Calculated properties

With revPBE, we obtain for GdAg3B [Pm-3m] a largest spin moment on one atom of 7.378 μB.
Experimentally, MnO (R-3m) has an ordered moment of 4.61 μB (for Mn, 2 K, neutron powder diffraction). With TPSS, we obtain for MnO [R-3m] a largest spin moment on one atom of 4.316 μB.
Experimentally, MnS2 (pyrite, Pa-3) has an ordered moment of 5 μB (for Mn). With GGA-PBEsol, we obtain for MnS2 [Pa-3, no. 205] ((001)-layered antiferromagnetic order) a largest spin moment on one atom of 1.263 μB and an energy relative to the ferromagnetic start of 12.81 meV per Mn atom.
Calculations on Cs2KCrO3 [P213] with r²SCAN yield a largest spin moment on one atom of 2.690 μB.
With r²SCAN, we obtain for Na2FeO2F [P-3m1, no. 164] a largest spin moment on one atom of 4.100 μB.
Experiment gives unstrained Mn2V2O7 (alpha, triclinic, P-1) an ordered moment of 5.19 μB (single crystal, for Mn, 4 K, single-crystal neutron diffraction refinement). With GGA-PBE, we obtain for thortveitite-type Mn2V2O7 ([010] axis strained by +2.4%, remaining dimensions unchanged) a largest spin moment on one atom of 4.165 μB, an energy relative to the unstrained cell of 2.939 meV/atom and a uniaxial stress, positive in tension of 3.291 GPa.
With LDA, we obtain for CaMnAsBi [I4/mmm] (+1.5% biaxial strain in the (001) plane) a largest spin moment on one atom of 3.991 μB.
As measured, Sr2FeWO6 (P21/c) has an ordered moment of 3.86 μB (for Fe, 10 K, neutron powder diffraction). With r²SCAN, we obtain for Sr2FeWO6 [P2_1/c, no. 14] a largest spin moment on one atom of 3.680 μB.
Calculations on HfMn6Ga4Al2 [Immm] with GGA-PBE yield a largest spin moment on one atom of 1.680 μB.
When NiWO4 (P2/c) is measured, the ordered moment is 2.25 μB (for Ni, by neutron diffraction, on a single crystal). With HSE, we obtain for wolframite-type NiWO4 ((001)-layered antiferromagnetic order) a largest spin moment on one atom of 1.725 μB.
With vdW-DF2, we obtain for a sheet of NiClI a largest spin moment on one atom of 1.385 μB.
With GGA-PBEsol, we obtain for TiWAl10 [P312, no. 149] a largest spin moment on one atom of 0.001 μB.